First-principles data

Crystal & Symmetry & Theory & Remark & Calculated band-gap energy [eV] & observed \\
\hline
rhombohedral N4 P2 Zn1 & R$\bar{3}$, rhombohedral & hybrid DFT (HSE06) & - & 5.92 & - \\
orthorhombic Al2 O5 Sn1 & Pbam, orthorhombic & DFT (r2SCAN) & - & 2.57 & - \\
orthorhombic Be1 P2 Si1 & Pna2$_{1}$, orthorhombic & hybrid DFT (HSE06) & - & 1.88 & - \\
rhombohedral Al2 La3 Li1 O15 Sr2 Ta2 & R$\bar{3}$c, rhombohedral & hybrid DFT (HSE06) & - & 5.37 & - \\
tetragonal Hg1 O3 Sb1 & P4$_{1}$2$_{1}$2, tetragonal & DFT (r2SCAN) & - & 2.00 & - \\
Sn5PoTe4 & I4mm & hybrid DFT (HSE06) & without spin-orbit coupling & 0.39 & - \\
orthorhombic Cd1 Ga2 Li2 O5 & C222, orthorhombic & hybrid DFT (HSE06) & - & 3.30 & - \\
rhombohedral Ca1 F24 Ni8 & R32, rhombohedral & DFT (r2SCAN) & - & 0.00 & - \\
orthorhombic Bi2 In1 K3 & Ibam, orthorhombic & hybrid DFT (HSE06) & - & 0.74 & - \\
NaNbSiO5 & Pnma & hybrid DFT (HSE06) & - & 4.85 & - \\
trigonal As2 Ga2 Se1 Si2 Te1 & P3m1, trigonal & hybrid DFT (HSE06) & - & 0.98 & - \\
K2InAlSn4 & Cc & hybrid DFT (HSE06) & - & 0.95 & - \\
CuCd2AlTe4 & I-4 & hybrid DFT (HSE06) & - & 1.79 & - \\
tetragonal La6 O26 Sr21 & I4/mmm, tetragonal & DFT (r2SCAN) & - & 0.00 & - \\
monoclinic Cu2 Ge1 Hg1 S3 Se1 & Cm, monoclinic & hybrid DFT (HSE06) & - & 0.97 & - \\
trigonal Cd2 K1 Te4 Y1 & P$\bar{3}$m1, trigonal & G0W0 with spin-orbit coupling & - & 2.08 & - \\
trigonal Be2 C9 Si8 & P3m1, trigonal & DFT (r2SCAN) & - & 0.00 & - \\
orthorhombic Mn2 S1 Te1 & Pmn2$_{1}$, orthorhombic & r2SCAN+rVV10 & - & 1.57 & - \\
orthorhombic Al1 F6 N1 O1 Zn1 & Imma, orthorhombic & r2SCAN+rVV10 & - & 0.55 & - \\
cubic K2 O6 Te1 Ti1 & Fm$\bar{3}$m, cubic & hybrid DFT (HSE06) & - & 3.00 & - \\
cubic O3 Rb2 Sn2 & I2$_{1}$3, cubic & evGW0 & - & 3.04 & - \\
MgWO4 & P-1 & DD-r2SCANH with spin-orbit coupling & - & 8.50 & MgWO4 (wolframite, monoclinic, P2/c): band gap 4.06 eV \\
monoclinic Cu1 O3 Ti1 & P2$_{1}$/c, monoclinic & r2SCAN+U & - & 1.82 & - \\
orthorhombic Si1 Te2 & Ibam, orthorhombic & hybrid DFT (HSE06) & - & 1.47 & - \\